First-principles data

r2SCAN+rVV10 predicts that Sc2Co3Ga [R-3m] (-0.5% uniaxial strain along [1-100]) has a density of states within about 0.2 eV of the Fermi level of 1.142 states/eV per atom, an energy relative to the unstrained cell of 0.220 meV/atom and a uniaxial stress, positive in tension of -0.970 GPa.
HSE06 predicts that ordered Ge0.5Si0.5O2 [#17] has a density of 2.877 g/cm³, a mean distance to the nearest neighbour of 1.655 Å, a lattice constant a of 5.045 Å, a lattice constant b of 7.528 Å, a lattice constant c of 5.006 Å and a mean distance from the Ge site to its 4 nearest neighbours of 1.728 Å.
PET-OMat-S (machine-learned potential) predicts that TaRhFe [P63/mmc] has a bulk modulus of 228 GPa.
LDA gives YAgTe2 [P2/m] a hole mass (harmonic mean over directions) of 0.196 m_e.
HSE06 predicts that AgPdCa [#74] has a formation energy of -0.6 eV/atom.
HSE12 gives LiRh2Zr [#123] (shear strain of +1.2% between the [110] and [001] directions) a theoretical band gap of 0.0 eV.
optB88-vdW predicts that WF3 [#12] (remark: doubtful: it includes the strain energy of another functional's geometry) has a formation energy of -2.3 eV/atom.
PBEsol predicts that ScCuSe2 [P-3m1] has a volume of 19 Å³/atom.
PBEsol gives SnSrO3 [#63] (uniaxial strain ε = +0.8% along [100]) a volume of 13 Å³/atom. In experiments on unstrained SnSrO3 (Pnma), the volume is 13.13 Å³/atom (diffraction).
MACE-MPA-0+D3(BJ) (machine-learned potential) predicts that ordered ScSi0.5Ge0.5S3 [#146] (cell parameters taken from Sc2SiGeSe6) has a lowest optical phonon at the zone centre (negative if imaginary) of 86.59 cm⁻¹.
LDA gives K2RbLiOI2 [#107] (remark: doubtful) a hole mass (harmonic mean over directions) of 1.386 m_e.
r2SCAN+D3(BJ) predicts that Rb2ZrClI3Br2 [Cm] has a mean electronic relative permittivity of 3.455 and a long-wavelength refractive index (mean over directions) of 1.859.
PET-MAD-S 1.6 (machine-learned potential) gives Zn4PbS4Te [#160] (remark: without LO-TO splitting) a highest zone-center phonon of 327 cm-1.
DD-RSH-CAM gives 3R-MoSe2 [R3m] (-1.2% biaxial strain in the (0001) plane) a theoretical band gap of 1.4 eV. As measured, MoSe2 (R3m) has an optical gap of 1.54 eV (nanostructure, 1 layer, photoluminescence).
PBEsol predicts that ordered In0.2Al0.8N [#160] has a volume of 11 Å³/atom.
MACE-MPA-0 (machine-learned potential) predicts that VO [#129] (remark: doubtful: it relaxed to a cell whose proportions differ from the given one's by over 8%) has a lowest optical phonon at the zone centre (negative if imaginary) of 77.60 cm⁻¹.
r²SCAN gives Zr5In [Cmmm] a volume of 23 Å³/atom.
r²SCAN predicts that ordered PtAl0.25Ga0.75 [#229] has a density of 14.33 g/cm³, a mean distance to the nearest neighbour of 2.674 Å, a lattice constant a of 6.175 Å, a mean distance from Al to its 8 nearest neighbours of 2.674 Å and a mean distance from Ga to its 8 nearest neighbours of 2.674 Å.
MACE-MPA-0 (machine-learned potential) predicts that Y2Ir3Zn [R-3m] (remark: without LO-TO splitting) has a highest zone-center phonon of 258 cm-1.
LDA gives ordered ZnGeP1.5Sb0.5 [#5] (uniaxial strain ε = -1.2% along [010]) a theoretical smallest direct gap of 0.550 eV.
PBEsol predicts that LaSb2O4Br [#123] has a hole mass (harmonic mean over directions) of 0.704 m_e, a shear modulus (Hill average) of 37.19 GPa, a Young's modulus (Hill average) of 95.39 GPa, an elastic constant C11 of 168.1 GPa and an elastic constant C12 of 79.73 GPa.
RPA@r2SCAN predicts that cubic GaN has an energy relative to the wurtzite structure of 5.91 meV/atom.
PBEsol gives Ga2In4AsP3Sb2 [#1] a bulk modulus of 59 GPa.
LDA predicts that Pt6FeMn2Mg3 [#65] (remark: not the ground state; doubtful: it includes the strain energy of another functional's geometry) has a formation energy of -0.5 eV/atom.